Simulation summary

C14 TiCr2, at 6 gigapascals by PET-MAD-S 1.6 (machine-learned potential) => atomic volume 12.9 Å³/atom [lab value: TiCr2 (P63/mmc) at ambient pressure: volume = 14.05 Å³/atom (diffraction)]
Mg4Au3In [P4/mmm] by PET-OMat-S (machine-learned potential) => E_f -0.48 eV atom⁻¹
Li4Ag3 [I4/mmm, No. 139] by OFR2 => calculated band gap Eg 0.00 eV
Cu2Ni [P-3m1, No. 164] by r²SCAN+rVV10 => E_f 0.02 eV atom⁻¹
CoRhAs2 [P21/m, No. 11] by DFT (r2SCAN) => E_f -0.35 eV atom⁻¹
Tl6OSe2 [P-3m1, No. 164] by hybrid DFT (HSE06) => density ρ 8.916 g/cm^3, avg. NN distance rNN 2.649 Å, lattice parameter a 6.900 Å, c-axis length 6.326 Å, mean first-shell distance at the Tl site 2.522 Å
Bi2In2Sb2Te9 [C2/m, No. 12] by HSE06+D3(BJ) => calculated Eg^dir 0.617 eV
GdAgOSe [P4/nmm, No. 129] by SevenNet-0 (machine-learned potential) => C44 23.51 GPa, polycrystalline Poisson's ratio ν (Hill average) 0.323, isotropic aggregate VP 3.891 km/s, transverse acoustic velocity vT in polycrystalline form 1.992 km/s, θD from the mean sound velocity 249.5 K
FeNiAs [P-62m, No. 189] by MACE-MPA-0 (machine-learned potential) (remark: not the ground state) => bulk modulus B 131 GPa
TiSn3SSe7 [P3m1] by DFT (LDA) => atomic volume 23.2 Å³/atom
NiN4H6O4 [C2/m, No. 12], at 4 gigapascals by r²SCAN+rVV10 => longest Ni bond length in the first coordination shell 1.879 Å, change in cell volume -15.63 %
CdMg4S2Se3 [Imm2, No. 44] by DFT-PBEsol => calculated band gap Eg 2.07 eV